## scandium copper arsenide (Sc₆CuAs₂) (space group P-62m)
r²SCAN results
volume: 20.1 Å³ per atom

## C₃H₈BrNPd (space group P2₁/c)
r2SCAN+rVV10 results
volume: 10.6 Å³ per atom
lab value: volume = 11.09 Å³/atom (120 K, diffraction)

## zirconium cobalt boride (ZrCo₄B₄) (space group P4₂/n)
r²SCAN results
volume: 9.2 Å³ per atom

## TiPdAuAl (space group F-43m)
r²SCAN results
volume: 15.7 Å³ per atom

## lithium dysprosium erbium telluride (Li₃DyEr₂Te₆) (space group C2/m)
r2SCAN+rVV10 results
volume: 27.9 Å³ per atom

## La₅Al intermetallic (space group C2/m)
r²SCAN results
volume: 35.0 Å³ per atom

## Y₂Co₂Ga₃ intermetallic (space group C2/m)
r²SCAN results
volume: 17.5 Å³ per atom

## vanadium iron germanide (V₂FeGe) (space group P2₁/m)
r²SCAN results
volume: 13.0 Å³ per atom

## CuGa(SO₄)₂ (space group C2/m)
r²SCAN results
volume: 12.6 Å³ per atom

## BiCd₂O₂(PO₄) (space group Cmc2₁)
r²SCAN results
volume: 13.6 Å³ per atom

## Sc₂SiO₄(CO₃) (space group P-1)
r²SCAN results
volume: 10.1 Å³ per atom

## ordered Hf₀.₅Ti₀.₅Au₃ (space group C2/m)
r²SCAN results
volume: 17.6 Å³ per atom

## platinum gallium antimonide (Pt₃Ga₂Sb) (space group Cmcm)
r²SCAN results
volume: 18.1 Å³ per atom

## CaPd8Al4 (space group I4/mmm)
r²SCAN results
volume: 15.7 Å³ per atom

## V₃RuRh₂ intermetallic (space group Cmmm)
r²SCAN results
volume: 13.6 Å³ per atom

## Fe₅Pt₃ intermetallic (space group C2/m)
r²SCAN results
volume: 13.6 Å³ per atom